Calculated properties

We ran PBEsol on a neutral Si vacancy in GeSi2O6 (C2) (36-atom cell) and found that its calculated widest band gap in the vicinity of the Fermi level is 2.685 eV. When NaLiAu2Ge2 (Imm2) is calculated with PBEsol, the lattice constant a is 4.320 Å, the lattice parameter b is 6.901 Å and the c is 7.546 Å. When the (110) surface plane of CuRu$_2$Ti (P4/mmm) (d$_{slab}$ = 4.3 Å) is calculated with PBEsol, the surface energy γ is 2.05 J/m². Experimentally, In3La (Pm-3m) has a = 4.739 Å. We ran PBEsol on In$_3$La (Pm$\bar{3}$m) and found that its lattice constant a is 4.700 Å, its volumetric mass density is 7.732 g/cc, its average distance from each atom to its closest neighbor is 3.323 Å and its minimum nearest-neighbour distance is 3.323 Å. We ran RPBE on a Ti$_{\mathrm{W}}$ center in ε-Fe2N-type W$_2$C (dopant: Ti, 16.7%) and found that its D(E) averaged from about 0.4 eV below to about 0.4 eV above E$_F$ is 0.442 states/eV per atom. When AlIn2BN4 (Cm) is calculated with optB88-vdW (remark: doubtful: the cell and its end members may not have kept one structure), the energy of mixing ΔE$_{mix}$ (reference states: AlInN$_2$ and InBN$_2$, both in space group Cm) is 38.93 meV per atom. We ran AM05 on an Al$_{\mathrm{Ge}}$ center in GeSi$_5$ (P2/m) (1/4 substitution) (remark: doubtful: it includes the strain energy of another functional's geometry) and found that its ΔE$_{sub}$ is 0.96 eV. When Bi substituting for Te in Zn6S4SeTe (P3m1) (1 in 4) is calculated with PET-OMat-S (machine-learned potential), the ΔE$_{sub}$ is 1.58 eV. When Ge$_3$N$_4$ (I$\bar{4}$3d) is calculated with r²SCANh, the calculated widest band gap in the vicinity of the Fermi level is 2.904 eV and the calculated highest occupied to lowest unoccupied eigenvalue gap is 2.904 eV. We ran HSE06+D3(BJ) on a thin film exposing the (10$\bar{1}$1) face of Te (thickness of about 10 Å, with substitution of the outermost Te by Se) (remark: doubtful: the step to a band edge, which was taken from another method's bands, may not hold here) and found that its calculated bandgap energy is 0.62 eV. We ran r2SCAN on the (11-20) surface of In2CTe (R3m) (8.0 Å film) (remark: doubtful: it includes the strain energy of another functional's geometry) and found that its surface energy γ is 0.52 J/m². Measurements on bulk MgGeO3 (Pbca) find an optical gap of 5.68 eV (polycrystal, 295 K, diffuse reflectance). We ran PBEsol on the (001) surface plane of perovskite MgGeO$_3$ (Pnma) (d$_{slab}$ = 9.9 Å) and found that its calculated lowest direct bandgap is 2.007 eV. When ordered Sn$_{0.5}$Ge$_{0.5}$Se$_{0.5}$S$_{1.5}$ (Pm) is calculated with PBE+D3(BJ), the m$_e$* is 0.47 m_e. When Al$_2$ScYO$_6$ (R3) is calculated with LDA (remark: doubtful), the reciprocal of the direction-averaged inverse hole effective mass is 1.802 m_e. Experimentally, NbYO4 (M fergusonite (monoclinic), C2/c) has a highest zone-centre phonon of 832 cm⁻¹ (Raman-active modes only, Raman spectroscopy). When NbYO$_4$ (P2/c) is calculated with PBE (remark: without LO-TO splitting), the highest phonon wavenumber at q = 0 (without LO–TO splitting) is 768 cm⁻¹. When ordered BaZr$_{0.5}$Ti$_{0.5}$O$_3$ (P4/mmm) is calculated with r2SCAN, the B$_0$ is 173 GPa. When ZrNF (F$\bar{4}$3m) is calculated with AM05, the atomic volume is 11.5 Å^3/atom. We ran LDA on the (110) surface plane of rutile GeO$_2$ (d$_{slab}$ = 9.5 Å) and found that its ionisation energy is 7.98 eV. When Hf$_5$CPN$_3$ (Cm) is calculated with LAK (remark: doubtful: it includes the strain energy of another functional's geometry), the energy of mixing ΔE$_{mix}$ (reference states: Hf$_5$CN$_4$ and Hf$_5$CP$_4$, both in space group I4/m) is 171.2 meV per atom. We ran LDA on the (11$\bar{2}$0) surface plane of PdFe (R$\bar{3}$m) (d$_{slab}$ = 8.1 Å) and found that its calculated bandgap energy is 0.00 eV. We ran PBEsol on alpha-cristobalite-like CO$_2$ and found that its Γ-point frequency of the computational cell's topmost phonon branch is 1246 cm⁻¹. We ran optB88-vdW on the (100) surface of HfO2 (P42/nmc) (3.6 Å film) (remark: doubtful: it includes the strain energy of another functional's geometry) and found that its surface energy γ is 1.29 J/m². We ran MACE-MPA-0 (machine-learned potential) on a Bi$_{\mathrm{Ge}}$ center (site 1 of 2) in ordered TiGe$_{0.5}$Si$_{1.5}$ (P2) (1/6 substitution) and found that its ΔE$_{sub}$ is 1.95 eV. When Cd$_4$AuAg$_3$Sb$_4$ (P$\bar{4}$3m) is calculated with PET-OMAD-S (machine-learned potential), the B$_0$ is 69 GPa.